Measurements on HgSe4SnTl2 (I-42m) find a band gap of 1.26 eV.
Q: What does DFT-HSE06 give for HgSe₄SnTl₂ in I4̄2m?
A: The computed bandgap energy is 1.26 eV.

Q: What does DFT-HSE06 give for LaLiN₂ in Amm2?
A: The computed bandgap energy is 0.00 eV.

Q: What does DFT-r2SCAN give for Cl₁₀Cu₃Mn₂ in C2/m?
A: The computed bandgap energy is 0.00 eV.

Experimentally, Li2CO3 (C2/c) has an optical gap of 7.5 eV (roughly, between 7.1 and 7.6 eV by the onset's assumed shape, at 295 K, by reflection electron energy loss spectroscopy).
Q: What does DFT-HSE06 give for zabuyelite (Li2CO3) in C2/c?
A: The computed bandgap energy is 7.20 eV.

Measurements on K0.5Bi0.5TiO3 (alloy, P4mm) find an optical gap of 3.01 eV (ceramic, direct, (αhν)^2 plot, UV-visible Tauc plot).
Q: What does HSE06 with spin-orbit coupling give for BiKO₆Ti₂ in I4mm?
A: The computed bandgap energy is 3.90 eV.

As measured, BrCu (F-43m) has a band gap of 3.08 eV (cubic (Td), single crystal, direct).
Q: What does DFT-HSE06 give for γ-BrCu?
A: The computed bandgap energy is 2.20 eV.

Q: What does DFT-HSE06 give for Sr2BN2Br in R-3m?
A: The computed bandgap energy is 3.58 eV.

Q: What does r2SCAN+rVV10 give for Ac₂CsCuSe₄ in P2₁/m?
A: The computed bandgap energy is 1.74 eV.